First-principles data

## strontium tin ruthenium oxide Sr2SnRuO6 (C2/m)
MACE-MPA-0 (machine-learned potential) results
formation enthalpy: -2.11 eV per atom

## MnFe$_3$Co (I4mm, tetragonal), on the lattice of MnFe3Pt
TASK results
magnetic moment: 2.75 Bohr magnetons per atom

## LiAc$_2$OsSe$_6$ (Fm-3m, cubic)
LDA results
calculated energy gap: 0.00 eV

## CaBi$_2$TiO$_6$ (R3, rhombohedral)
SevenNet-l3i5 (machine-learned potential) results
formation enthalpy: -2.14 eV per atom

## AgAlSnSe4 (I-4)
HSE06 results
a: 6.014 Å
unit-cell edge length c: 10.72 Å
D$_{calc}$: 4.879 g/cm3
mean nearest-neighbour distance: 2.461 Å

## B2 CoFe
PBEsol results
average volume per atom: 11.1 Å3/atom
expt.: volume = 11.66 Å³/atom (diffraction)

## FePt$_6$Ag (I4/mmm, tetragonal)
PBEsol results
D$_{calc}$: 18.73 g/cm3
mean nearest-neighbour distance: 2.754 Å
a: 5.514 Å
unit-cell edge length c: 7.782 Å
average distance from the Ag site to its 12 nearest neighbors: 2.755 Å

## ordered GeSe$_{0.5}$Te$_{0.5}$, sheet, +3% uniaxial strain along a shortest lattice vector, other dimensions held
MS0 results
electron effective mass m*: 0.11 mₑ

## ordered CdS$_{0.25}$Se$_{0.75}$ (Cmmm, orthorhombic)
revPBE0 results
calculated energy gap: 1.22 eV

## tetragonal perovskite SrZrO$_3$, at 6 GPa
PET-MAD-S 1.6 (machine-learned potential) results
average volume per atom: 13.4 Å3/atom
expt.: SrZrO3 (Pnma) at ambient pressure: volume = 13.79 Å³/atom (diffraction)

## Ba$_3$In$_2$As$_2$P$_2$ (Cm, monoclinic), -0.75% biaxial strain in the (001) plane
SOGGA results
calculated energy gap: 0.00 eV

## ordered Hf$_{0.75}$Ti$_{0.25}$P (P2/c, monoclinic)
MACE-MPA-0 (machine-learned potential) results
G$_{VRH}$: 77.69 GPa
VRH Young's modulus: 194.2 GPa
energy relative to the P-6m2 phase: 26.20 meV/atom
polycrystalline Poisson's ratio ν (Hill average): 0.250
longitudinal sound speed in the polycrystalline material: 5.202 km/s
isotropic aggregate V$_S$: 3.005 km/s

## Pd$_2$Ni$_3$GeSi$_3$ (Amm2, orthorhombic)
PBEsol results
remark: doubtful
average DOS within approximately ±0.2 eV of the Fermi level: 0.330 states/eV per atom

## orthorhombic SiSe$_2$
r2SCAN+D3(BJ) results
a: 5.954 Å
b: 9.654 Å
unit-cell edge length c: 5.840 Å
D$_{calc}$: 3.681 g/cm3
mean nearest-neighbour distance: 2.281 Å
minimum first-shell coordination distance d$_{min}$ of Si: 2.281 Å
expt.: a = 5.998, b = 9.669, c = 5.851 Å (diffraction, on the paper's own axes), density = 3.65 g/cm³

## Fe$_3$Co$_3$Ni$_2$ (Fmmm, orthorhombic)
PBEsol results
magnetic moment: 1.71 Bohr magnetons per atom

## Ag$_2$AuGaF$_6$ (C2/m, monoclinic)
r2SCAN results
bulk modulus K: 58 GPa